Computed values

[r²SCAN] Ag3CuIn8 (C222), -4.5% biaxial strain in the (001) plane: longest distance from In to its first shell of neighbours = 3.937 Å, strain normal to the (001) plane = 3.453 %
[GGA-PBEsol] ilmenite CdTiO3 (R-3): lowest optical phonon at the zone centre (negative if imaginary) = 111.8 cm⁻¹, mean electronic relative permittivity = 5.767, long-wavelength refractive index (mean over directions) = 2.401, birefringence (extraordinary less ordinary index) = -0.160
[LDA] Rb2Te (Fm-3m): bulk modulus = 15 GPa
[SevenNet-l3i5+D3(BJ) (machine-learned potential)] zinc-blende CdS: volume = 25 Å³ per atom; vs experiment: volume = 24.81 Å³/atom (diffraction)